DFT results

At the r2SCAN-L level, a neutral Ga monovacancy (site 5 of 5) in Ga$_5$N$_2$P$_3$ (space group #8) (30-atom cell) shows a calculated electronic gap between occupied and empty levels of 0.000 eV.
According to DFT (LDA), Zn$_2$CrAl$_3$O$_8$ (space group #166) has a highest spin moment of any atom of 2.999 Bohr magnetons.
At the DFT (r2SCAN) level, a Ta atom occupying a Cu lattice site (site 1 of 2) in famatinite (Cu$_3$SbS$_4$) (1 in 12) shows an electronic density of states near the Fermi level (within about 0.4 eV) of 0.266 states/eV per atom.
At the MACE-MPA-0 (machine-learned potential) level, a neutral Pt monovacancy (site 4 of 5) in TiFePt$_{14}$ (space group #123) (32-atom cell, from the pure elements) shows a formation energy E$_f$ of 1.37 eV.
At the HISS level, the (10$\bar{1}$0) YPd$_2$Si surface (space group #194) (7.3 Å film) shows a work function Φ of 3.67 eV.
According to PBEsol+D3(BJ), the (100) Na$_2$LiPSe$_4$ surface (space group #82) (3.6 Å film) has an electron affinity (EA) of 3.40 eV.
At the DFT (LDA) level, Se substituting for O in ScGeO (space group P4/nmm) (1 in 8) shows an electronic density of states near the Fermi level (within about 0.4 eV) of 0.233 states/eV per atom.
At the hybrid DFT (HSE06) level, the (100) Si$_2$C surface (space group #119) (9.7 Å film) shows an electronic density of states near the Fermi level (within about 0.2 eV) of 0.109 states/eV per atom.
At the GAM level, a sheet of SbSeCl (space group #186) (2 layers) (remark: doubtful) shows an electron affinity (EA) of 5.97 eV.
According to hybrid DFT (HSE06), Sc2Rh4ZnSn (space group R-3m) has an electronic density of states near the Fermi level (within about 0.2 eV) of 0.124 states/eV per atom.
According to PET-OMat-S (machine-learned potential), a neutral Cr monovacancy in TaWCr$_2$ (space group #225) (32-atom cell, from the pure elements) has a formation energy E$_f$ of 2.52 eV.
At the DFT-PBEsol level, neutral He in an interstitial position in K$_2$AgCuF$_6$ (space group #139) (30-atom cell, from the pure elements) shows a formation energy E$_f$ of 0.65 eV.
According to BEEF-vdW, neutral antisite Hf on the Zr sublattice in HfZrIr$_4$Zn$_2$ (space group #123) (32-atom cell) (remark: doubtful) has an electronic density of states near the Fermi level (within about 0.4 eV) of 0.206 states/eV per atom.
According to DFT (r2SCAN), Ba$_4$Pd$_5$Rh$_3$Cd$_4$ (space group #8) has a ΔE$_f$ of -0.39 eV/atom.
At the DFT-PBEsol level, a (110) film of Zr$_3$Ti$_2$Zn (about 9 Å thick, with Mn for the outermost Ti) shows an electronic density of states near the Fermi level (within about 0.2 eV) of 1.087 states/eV per atom.
According to vdW-DF-C09, Pd$_2$NiSn (space group #123) (remark: doubtful: the average over energy may be far from the value at the Fermi level itself, and can even change the other way) has an electronic density of states near the Fermi level (within about 0.4 eV) of 0.649 states/eV per atom.
At the DFT (r2SCAN) level, Zn substituting for Ga (site 2 of 2) in In2Ga2P3Sb (space group P1) (1 in 8) shows a lattice constant a of 4.030 Å, a lattice constant b of 7.227 Å, a lattice constant c of 7.199 Å, a mean dopant–neighbour distance over the 4 closest atoms of 2.432 Å and a relative variation of the volume per atom of -0.532 %.
According to r2SCAN+D3(BJ), MgZn2Se3 (space group I-4m2) has a directional harmonic mean hole mass ⟨1/m$_h$*⟩⁻¹ of 0.372 m0.
At the DFT (r2SCAN) level, a neutral La vacancy in CaLaPt4Sn2 (space group P-6m2) (32-atom cell) shows a mean outward relaxation of the nearest neighbours around the defect of -0.065 Å and a maximum atomic displacement in the host lattice of 0.648 Å.
According to rev-vdW-DF2, the (010) surface of Rb3LuF6 (space group C2/m) (6.6 Å film) has a calculated minimum vertical band gap of 4.209 eV.
At the DFT-PBEsol level, the (11$\bar{2}$0) KBiSe$_2$ surface (space group #160) (6.3 Å film) shows a calculated minimum vertical band gap of 1.069 eV. Measurements on bulk KBiSe2 (alloy, Fm-3m) find a band gap of 0.84 eV (diffuse reflectance).
According to hybrid DFT (HSE06), the (001) surface of BaMg2Au (space group Cmcm) (16.8 Å film) has a calculated band-gap energy of 0.00 eV.
According to SCAN+rVV10, InAl4P2As3 (space group Cm) has a directional harmonic mean hole mass ⟨1/m$_h$*⟩⁻¹ of 0.298 m0.
At the DFT-PBEsol level, an Al atom occupying a Co lattice site in CsCl-type CoFe (1 in 16) shows a substitution energy E$_{sub}$ of -0.24 eV.
At the rVV10 level, Bi substituting for Hg in HgCN2 (space group P21/c) (1 in 8) shows a lattice constant a of 5.542 Å, a lattice constant b of 7.383 Å, a lattice constant c of 6.746 Å and a relative variation of the volume per atom of 0.898 %.
At the DFT-PBEsol level, neutral O in an interstitial position in Pt$_3$Pd$_3$Zn (space group #176) (28-atom cell, from the pure elements) shows a formation energy E$_f$ of 1.01 eV.
According to TM, a neutral Zn monovacancy (site 1 of 2) in Cd$_2$ZnTe$_3$ (space group #6) (24-atom cell, from the pure elements) (remark: doubtful: it includes the strain energy of another functional's geometry) has a formation energy E$_f$ of 2.16 eV.
According to mBEEF, a neutral Te monovacancy (6-fold site) in Pd$_2$Te$_3$ (space group #166) (35-atom cell) has an electronic density of states near the Fermi level (within about 0.4 eV) of 0.547 states/eV per atom.
According to EV93, 2H-SnS2 (space group P-3m1) has a calculated max. energy gap near E$_F$ of 1.850 eV and a calculated electronic gap between occupied and empty levels of 1.850 eV. Measurements on it find a band gap of 2.2 eV (CdI2 type, berndtite).
At the r2SCAN+SOC level, the (010) Ba$_2$Se$_3$ surface (space group #2) (19.6 Å film) (remark: doubtful: it includes the strain energy of another functional's geometry) shows a surface energy σ of 0.46 J/m².
According to TASK, TiSiO$_4$ (space group #113) has a calculated band-gap energy of 2.59 eV.
According to DFT (r2SCAN), the (11$\bar{2}$0) ScCuOS surface (space group #166) (9.0 Å film) has a calculated minimum vertical band gap of 1.255 eV.